Q: What does HSE06+D3(BJ) give for rhombohedral BiTlSe$_{3}$ (space group R3m, No. 160)?
A: The cell volume per atom is 26.1 Å^3/atom.

Q: What does LDA (VWN) give for cubic Cu$_{2}$P (space group Fm$\bar{3}$m, No. 225)?
A: The N(E) within ~0.2 eV of E$_{F}$ is 0.387 states/eV per atom and the mean Fermi speed is 7.870 10⁵ m/s.

Task: estimate the GLLB-SC result for cubic LiMgN (space group F$\bar{4}$3m, No. 216).
Answer: theoretical E$_{g}$ (direct) 4.660 eV
In experiments on LiMgN (alloy, Fm-3m), the band gap is 3.2 eV (photoacoustic spectroscopy).

Task: estimate the DFT (r2SCAN) result for HfZrTaNbGe2 (space group C2/c).
Answer: formation energy per atom -0.71 eV atom⁻¹